First-principles data

When VNbO5 [P2_1/m] is calculated with N12 (remark: doubtful: it includes the strain energy of another functional's geometry), the E_f is -2.39 eV atom⁻¹.
When Cd_Ti (15-fold site) in Ti5Si3 [P6_3/mcm] (substitution level 1/20) is calculated with PBEsol, the density of states within about 0.4 eV of the Fermi energy is 0.697 states/eV per atom.
When the (100) surface of In4AlP3Sb2 [I-4m2] (6.4 Å film) is calculated with PBEsol, the surface energy γ is 0.64 J/m^2.
When Ti substituting for Ca (next to 12 Al, 3 Ba and 1 Ca) in BaCa3Al8 [P3m1] (1 in 9) is calculated with PET-OMat-S (machine-learned potential), the substitutional energy is 1.26 eV.
When a neutral H interstitial in BaPbF6 [R-3m] (24-atom cell) is calculated with PBEsol+D3(BJ), the total spin magnetic moment of the cell is 0.999 μ_B and the largest atomic spin magnetic moment is 0.277 μ_B.
We ran r2SCAN on substitutional vanadium on the Sc site in rock salt ScS (substitution level 1/16) and found that its cell parameter a is 5.203 Å, its mean dopant–neighbour distance over the 6 closest atoms is 2.544 Å and its relative change in mean atomic volume is -0.359 %.
We ran HSE06 on a (10-10)-oriented Al6FeSi2 surface [P-62m] (film thickness 5.8 Å) and found that its vacuum work function is 4.15 eV.
We ran HSE06 on Zn_Ga in BaSbGaS4 [P2_1/m] (substitution level 1/4) and found that its calculated maximum gap around the Fermi energy is 2.529 eV and its calculated E_LUMO − E_HOMO is 0.000 eV.
We ran LDA on Bi_Mg in B3 MgTe (substitution level 1/16) (remark: doubtful: the moment doesn't fit the electron count, so bands are partly filled on this k-mesh) and found that its total spin magnetic moment of the cell is 0.752 μ_B and its largest atomic spin magnetic moment is 0.152 μ_B.
We ran r2SCAN on Zn_Au in Bi2Au2NaK3 [Pm] (substitution level 1/8) (remark: doubtful: the result may have an error that comes from the set-up or the analysis) and found that its mean dopant–neighbour distance over the 2 closest atoms is 2.627 Å.
When the (100) surface of AgGaS2 [Pmn21] (3.9 Å film) is calculated with HSE06, the surface energy γ is 0.18 J/m^2.
When Lu_Sc in Pd3Sc3Mg2 [P6_3/mcm] (substitution level 1/12) is calculated with rev-vdW-DF2, the density of states within about 0.4 eV of the Fermi energy is 0.748 states/eV per atom.
We ran MACE-MPA-0 (machine-learned potential) on the (11-20) surface of MoNi2Si3 [R3m] (3.7 Å film) and found that its surface energy γ is 1.54 J/m^2.
When a (100) film of TlHF2 (about 9 Å thick (on the ordered crystal's own axes), with Br for the outermost F) is calculated with PBEsol, the vertical distance between the top and bottom atoms is 9.389 Å and the substituent–host nearest-neighbor distance in the film is 1.893 Å.
We ran HISS on Sr2OPo [P4/nmm] and found that its conduction-band effective mass is 0.33 mₑ.
When a (1 0 1)-oriented ZnCu2I4 surface [I-42m] (film thickness 21.3 Å) is calculated with sX-LDA, the calculated Eg^dir is 3.303 eV. Experiment gives ZnCu2I4 (I-42m) a band gap of 3.1 eV (film, optical absorption).
We ran HISS on a (1 0 0)-oriented HfAsP surface [P4/nmm] (film thickness 3.6 Å) (remark: doubtful: it includes the strain energy of another functional's geometry) and found that its surface energy γ is 0.79 J/m^2.
We ran PBEsol on Ba2Hf3O8 [C2/m] and found that its lowest zone-center optical phonon frequency (negative if imaginary) is 85.53 cm-1, its average ε∞ is 3.909 and its zero-frequency electronic refractive index (directional average) is 1.977.
When CmO2 [Fm-3m] is calculated with r2SCAN, the net spin moment is 2.00 μB per atom.
When CrCoPt2 [P4/mmm] is calculated with HISS (remark: doubtful), the compression modulus is 161 GPa.
We ran LDA on an ultrathin sheet of 1T-TiSSe [P3m1] (3-layer) (remark: doubtful: the k-mesh, or the interpolation on it, may be too coarse) and found that its density of states within about 0.2 eV of the Fermi energy is 0.272 states/eV per atom.
We ran HSEsol on the (100) surface of Cd2Hg2ZnS5 [I-4m2] (6.1 Å film) and found that its electron affinity is 4.05 eV.
When La_Co^{0} in CoRuLaB2 [I-4m2] (25-atom supercell) is calculated with r2SCAN, the mean outward NN displacement Δr around the defect is 0.492 Å and the maximum host-atom displacement Δr_max is 0.499 Å.
We ran PBEsol on epsilon-Fe2N-type W2C and found that its density of states within about 0.2 eV of the Fermi energy is 0.566 states/eV per atom.
We ran HISS on CuS2C2O6F6 [P-1] (remark: doubtful) and found that its conduction-band effective mass is 9.05 mₑ.
When In5P3As2 [C2] is calculated with HSE06, the conduction-band effective mass is 0.06 mₑ.
We ran PET-OMat-S (machine-learned potential) on a (10-10)-oriented Al3Cu2NiY3 surface [P-62m] (film thickness 18.0 Å) and found that its surface energy γ is 1.26 J/m^2.
We ran SevenNet-l3i5 (machine-learned potential) on TiRb2F5 [Immm] and found that its volume is 19.4 Å³ per atom.
We ran LDA on a (0 0 1)-oriented CrB-type MnB surface (film thickness 4.4 Å) and found that its net spin moment is 1.11 μB per atom.
We ran PBEsol on the (110) surface of MgY5Sc4 [P4/mmm] (9.7 Å film) and found that its density of states within about 0.2 eV of the Fermi energy is 2.140 states/eV per atom.
When WNbHf2C3 [P-1] is calculated with TM (remark: doubtful: it includes the strain energy of another functional's geometry), the enthalpy of mixing ΔH_mix from the C2/m end members Hf2W2C3 and Hf2Nb2C3 is -3.451 meV per atom.
We ran r2SCAN on a neutral P interstitial in Al3PAs2 [I-4m2] (30-atom cell) and found that its calculated maximum gap around the Fermi energy is 0.762 eV and its calculated E_LUMO − E_HOMO is 0.109 eV.